alpha-SrSi2 | the RPA on formation and cohesion (on r2SCAN's orbitals) | RPA cohesive energy 3.86 eV/atom | E_f (RPA) -0.37 eV/atom [observed: SrSi2 (I41/amd): formation enthalpy -120.9 kJ/mol (298 K, Knudsen effusion mass spectrometry and weight loss)]
ZrNb7 [R-3m] | the RPA on formation and cohesion (on r2SCAN's orbitals) | RPA cohesive energy 6.79 eV/atom